First-principles data

Calculations on Ti2WCoSi4 (Pm) with MACE-MPA-0 (machine-learned potential) yield a lowest ω_opt(Γ) (< 0 if imaginary) of 75.94 1/cm.
With PBE, we obtain for Cu3TeS3Cl (R3m) (-1.6% biaxial strain in the (10-10) plane) (remark: doubtful) a static relative permittivity of 13.5.
With PBE, we obtain for Ni3Ir9C5 (#189) a volume of 11.6 Å³ per atom.
Calculations on B2 RuGa (Pm-3m) (on the lattice of RuAl) with PBE yield an electronic density of states near the Fermi level (within about 0.2 eV) of 0.907 states/eV per atom, an average Fermi velocity of 4.734 10⁵ m/s, a ħω_p (directional average) of 7.449 eV and a directionally averaged resistivity–mean free path product of 5.749 10⁻¹⁶ Ω m².
With r2SCAN, we obtain for ordered Si0.5Ge0.5 (#194) a bulk modulus B0 of 82 GPa.
With r2SCAN, we obtain for chalcopyrite CdSiAs2 (I-42d) a lowest ω_opt(Γ) (< 0 if imaginary) of 51.11 1/cm.
Calculations on Pb4C3Ge (Amm2) with r²SCAN+rVV10 yield an electronic density of states near the Fermi level (within about 0.2 eV) of 0.166 states/eV per atom.
With PBEsol, we obtain for BaB3C5 (#38) an electronic density of states near the Fermi level (within about 0.2 eV) of 0.071 states/eV per atom.
Calculations on LuBaNa3Se4 (#215) with AM05 yield an orientationally averaged effective hole mass (harmonic average) of 1.164 m₀.
With PBE, we obtain for PdCo6 (#12) (-3% (100) biaxial strain, out-of-plane dimension fixed) a magnetic moment of 1.43 μ_B/atom.
With PBEsol, we obtain for Zn5MgS4Te2 (#156) (+1.5% (0001) biaxial strain) a volume of 23.1 Å³ per atom.
Calculations on MoWV2Te8 (#187) with rev-vdW-DF2 yield an electronic density of states near the Fermi level (within about 0.4 eV) of 0.368 states/eV per atom, a spin polarization near the Fermi level of -17.84 % and a max. atomic spin moment ms of 0.850 Bohr magnetons.
Calculations on CuKH2O2 (#5) with PW91 yield a theoretical minimum vertical band gap of 2.344 eV.
With HSE06@PBE, we obtain for MgPbO2 (P4/nmm) a theoretical minimum vertical band gap of 2.849 eV.
Experiment gives Ni (Fm-3m) a volume of 10.94 Å³/atom (293 K, diffraction). Calculations on Ni (Fm-3m) with PBEsol yield a volume of 10.4 Å³ per atom.
With PET-OMat-S (machine-learned potential), we obtain for In4TeSe2S (#42) (-1.5% (001) biaxial strain) a volume of 29.3 Å³ per atom.